Computed values

We ran RPBE on tetragonal V2Se5 (I4/mmm) (remark: doubtful: it includes the strain energy of another functional's geometry) and found that its formation energy is -0.2 eV/atom. When an ultrathin sheet of InTe is calculated with PBE+D4, the theoretical smallest direct gap is 1.691 eV. When Na2In3Sn2Pb (Pmmm) is calculated with PBE, the lattice constant a is 4.674 Å, the lattice constant b is 4.798 Å, the lattice constant c is 9.616 Å, the density is 6.431 g/cm³ and the mean distance to the nearest neighbour is 3.334 Å. We ran PBE on monoclinic TiSiC2 (Pm) and found that its formation energy is -0.1 eV/atom. When an ultrathin sheet of SiV2MoO10 (+3% uniaxial strain in its plane, at right angles to a shortest lattice vector) is calculated with PBEsol, the energy relative to the unstrained cell is 2.358 meV/atom and the uniaxial stress, positive in tension is 1.206 N/m. Experimentally, unstrained ZrO2 (P21/c) has a band gap of 5.5 eV. We ran HSE06@PBE on monoclinic ZrO2 (P21/c) (-1% biaxial strain in the (010) plane) and found that its theoretical band gap is 5.5 eV. We ran PET-MAD-S 1.6 (machine-learned potential) on monoclinic ordered CdS0.1Se0.8Te0.1 (Cm) and found that its shear modulus (Hill average) is 15.07 GPa, its Young's modulus (Hill average) is 40.88 GPa, its Poisson's ratio (Hill average) is 0.356, its longitudinal speed of sound in a polycrystal is 3.510 km/s, its transverse speed of sound in a polycrystal is 1.659 km/s and its elastic Debye temperature is 180.8 K. We ran PBEsol on ReMoO6 (P4/mmm) and found that its lattice constant a is 3.776 Å, its lattice constant c is 7.562 Å, its density is 5.825 g/cm³, its mean distance to the nearest neighbour is 1.879 Å, its shortest distance from Mo to its first shell of neighbours is 1.888 Å and its longest distance from Mo to its first shell of neighbours is 1.917 Å. When orthorhombic TiTaAl4 (Amm2) is calculated with PBEsol, the longest distance from Ta to its first shell of neighbours is 3.011 Å. We ran rev-vdW-DF2 on monoclinic CrFeCl4 (Cm) (on the lattice of CrFeBr4) and found that its net magnetic moment is 1.3 μB/atom. Experimentally, LaBi (Fm-3m) has a bulk modulus of 52 GPa (rock salt (B1), powder, high-pressure synchrotron XRD). When LaBi (Fm-3m) is calculated with PBEsol, the bulk modulus is 52 GPa. We ran PBE+D3(BJ) on tetragonal ordered In0.5Ga0.5N (P-4m2) (remark: without LO-TO splitting) and found that its highest zone-center phonon frequency is 606 cm-1. When rhombohedral ZnTiCl6 (R-3) is calculated with PBEsol0, the theoretical smallest direct gap is 3.860 eV. When monoclinic ordered W0.4Mo0.6 (C2/m) (+1% uniaxial strain along [001]) is calculated with r2SCAN, the lattice constant a is 13.00 Å, the lattice constant b is 4.455 Å, the lattice constant c is 2.769 Å, the density is 13.72 g/cm³, the mean distance to the nearest neighbour is 2.732 Å and the shortest distance from Mo to its first shell of neighbours is 2.731 Å. Experimentally, Ni (fcc, Fm-3m) has a saturation moment per atom of 0.604 μB (0 K). When hcp Ni is calculated with revPBE, the net magnetic moment is 0.7 μB/atom. We ran PBEsol on rhombohedral ordered K1.5Li1.5P0.5As0.5 (R3m) (+0.8% biaxial strain in the (0001) plane) and found that its energy relative to the unstrained cell is 0.245 meV/atom and its mean in-plane stress, positive in tension is 0.259 GPa. We ran GFN1-xTB (tight binding) on hexagonal NbW3Se8 (P-6m2) (+1% biaxial strain in the (0001) plane) (remark: without LO-TO splitting) and found that its highest zone-center phonon frequency is 304 cm-1. In experiments on AlAs (F-43m), the band gap is 2.15 eV (zincblende, 300 K, indirect). We ran mBJ on cubic AlAs and found that its theoretical band gap is 2.2 eV. We ran LDA on SnGeS2 (Pmn21) and found that its volume is 21 Å³/atom. We ran PBEsol on trigonal In2BAs3 (P3m1) (-1% uniaxial strain along [0001]) and found that its density of states within about 0.2 eV of the Fermi level is 0.066 states/eV per atom, its energy relative to the unstrained cell is 1.033 meV/atom and its uniaxial stress, positive in tension is -1.326 GPa. When monoclinic Sn2PtS5Se (Cm) (+3% biaxial strain in the (100) plane, other dimensions held) is calculated with HSE06@PBE, the theoretical smallest direct gap is 1.668 eV. We ran r2SCAN on tetragonal BaSr2Sn3O9 (P4/mmm) (+1.6% uniaxial strain along [110]) and found that its theoretical smallest direct gap is 2.478 eV. We ran PBEsol on cubic NiGe (Pm-3m) and found that its density of states within about 0.2 eV of the Fermi level is 0.481 states/eV per atom and its mean Fermi velocity is 6.672 10⁵ m/s. We ran PBE on orthorhombic PbSO4 (Pmn21) and found that its mean electron effective mass is 0.79 m_e. We ran PBEsol on cubic ordered Sn0.25Si0.75C (P-43m) and found that its hole mass (harmonic mean over directions) is 0.600 m_e, its shear modulus (Hill average) is 147.7 GPa, its Young's modulus (Hill average) is 354.3 GPa, its elastic constant C11 is 331.6 GPa and its elastic constant C12 is 128.7 GPa. When tetragonal SnSrNb2O6 (P4/mmm) is calculated with r2SCAN, the density of states within about 0.2 eV of the Fermi level is 0.339 states/eV per atom. We ran rev-vdW-DF2 on trigonal Sc2Ge2O5 (P-3m1) and found that its formation energy is -2.3 eV/atom. We ran PBE on a sheet of BiSbSeTe2 (+1% biaxial strain in its plane) (remark: doubtful) and found that its ionization energy is 5.3 eV. We ran vdW-DF-cx on an ultrathin sheet of ZrSeTe (-3% biaxial strain in its plane) and found that its density of states within about 0.2 eV of the Fermi level is 0.320 states/eV per atom, its energy relative to the unstrained cell is 15.27 meV/atom and its mean in-plane stress, positive in tension is -1.899 N/m. When monoclinic Al3B4N7 (Cm) is calculated with HSE06@PBE, the theoretical band gap is 4.1 eV. When trigonal ordered HgS0.5Se0.25Te0.25 (P3m1) is calculated with PBE+D3 (remark: doubtful: it includes the strain energy of another functional's geometry), the formation energy is -0.2 eV/atom. We ran GFN1-xTB (tight binding) on trigonal GeC (P3m1) (-3% biaxial strain in the (0001) plane) and found that its mean electron effective mass is 0.35 m_e.